MgMn₁₉O₂₀ in Pm, #6 was studied in r²SCAN+U, where its cell volume per atom equals 13.2 Å^3/atom.
Cs₂NaRhCl₆ in Fm3̄m, #225 was studied in PBE, where its cell volume per atom equals 28.6 Å^3/atom.
BaNiO2 in Fdd2 was studied in r²SCAN+U, where its cell volume per atom equals 15.4 Å^3/atom. Experiment gives BaNiO2 (Cmcm) a volume of 15.58 Å³/atom (diffraction).
Sc2ZrH6 in I4/mmm was studied in r2SCAN, where its cell volume per atom equals 9.0 Å^3/atom.
MgCdV₂O₆ in P2₁/m, #11 was studied in r2SCAN, where its cell volume per atom equals 12.4 Å^3/atom.
BaMg2(BO3)2 in Fddd was studied in r2SCAN, where its cell volume per atom equals 13.7 Å^3/atom.
Na3O(CN) in R3m was studied in r2SCAN, where its cell volume per atom equals 15.1 Å^3/atom.
Within r2SCAN, Chinese purple (BaCuSi₂O₆) in P2/m, #10 is found to have a cell volume per atom of 14.7 Å^3/atom. Experimentally, BaCuSi2O6 (I41/acd) has a volume of 14.07 Å³/atom (293 K, diffraction).
BaAg2O4 in I41/a was studied in r2SCAN, where its cell volume per atom equals 15.1 Å^3/atom.
Within PBE, SrCa₂Tl in I4̄, #82 is found to have a cell volume per atom of 38.7 Å^3/atom.
Within r²SCAN+U, Li₂CrCl₄ in C2/m, #12 is found to have a cell volume per atom of 19.9 Å^3/atom. When Li2CrCl4 (C2/c) is measured, the volume is 20.39 Å³/atom (diffraction).
Within r²SCAN+rVV10, Ba₂MgHg₃Bi₄ in P4̄m2, #115 is found to have a cell volume per atom of 32.1 Å^3/atom.
Within r2SCAN, Y₂Ni₉Al₈ in R3̄m, #166 (treated as non-magnetic) is found to have a cell volume per atom of 13.7 Å^3/atom.
kravtsovite (PdAg₂S) was studied in r2SCAN, where its cell volume per atom equals 17.4 Å^3/atom.
Within r²SCAN+rVV10, manganic oxide (Mn₂O₃) in Pbcn, #60 is found to have a cell volume per atom of 9.8 Å^3/atom. Measurements on Mn2O3 (Ia-3) find a volume of 10.43 Å³/atom (diffraction).
SrSiH₂ in P2₁/m, #11 was studied in r²SCAN+rVV10, where its cell volume per atom equals 15.5 Å^3/atom.
Li₃IrO₄ in P2/c, #13 was studied in PBE, where its cell volume per atom equals 9.3 Å^3/atom.
SrGe₃Br₆ in P3m1, #156 was studied in r²SCAN+rVV10, where its cell volume per atom equals 31.6 Å^3/atom.
yttrium digermanate (Y₂Ge₂O₇) in C2/m, #12 was studied in r2SCAN, where its cell volume per atom equals 14.1 Å^3/atom. Experimentally, Y2Ge2O7 (P41212) has a volume of 13.02 Å³/atom (diffraction).
Na₃Sr₃GaP₄ in P6₃mc, #186 was studied in r²SCAN+rVV10, where its cell volume per atom equals 25.2 Å^3/atom. Measurements on Na3Sr3GaP4 (P63mc) find a volume of 25.49 Å³/atom (diffraction).
Si2O3(SO4) in C2 was studied in PBE, where its cell volume per atom equals 15.3 Å^3/atom.
C14 ErMg₂ was studied in PBE, where its cell volume per atom equals 25.5 Å^3/atom. Experiment gives it a volume of 25.20 Å³/atom (diffraction).
VIrSi in Pnma was studied in r2SCAN, where its cell volume per atom equals 14.0 Å^3/atom.
Ca₂H₃Br in P3̄m1, #164 was studied in r²SCAN+rVV10, where its cell volume per atom equals 14.8 Å^3/atom.
Within r2SCAN, Cs₄Pb₄Sn₅ in I4mm, #107 is found to have a cell volume per atom of 46.8 Å^3/atom.
Within r2SCAN, Ni3Ge in Fm-3m is found to have a cell volume per atom of 11.1 Å^3/atom.
Within r2SCAN, PtRhO₄ in P2₁/c, #14 is found to have a cell volume per atom of 10.5 Å^3/atom.
lithium aluminium oxide (LiAlO₂) in P3₁21, #152 was studied in r2SCAN, where its cell volume per atom equals 9.9 Å^3/atom. In the lab, LiAlO2 (P41212) shows a volume of 10.52 Å³/atom (diffraction).
RaTi₂As₂O in P4/mmm, #123 was studied in r2SCAN, where its cell volume per atom equals 20.8 Å^3/atom.
CuTe₂Br in P2₁/c, #14 was studied in r²SCAN+rVV10, where its cell volume per atom equals 28.8 Å^3/atom. Experiment gives CuTe2Br (P21/c) a volume of 28.44 Å³/atom (diffraction).
Within r2SCAN, CsBrF in I4/mmm is found to have a cell volume per atom of 30.9 Å^3/atom.
Within r2SCAN, ZrOs2Zn in Fm-3m is found to have a cell volume per atom of 15.6 Å^3/atom.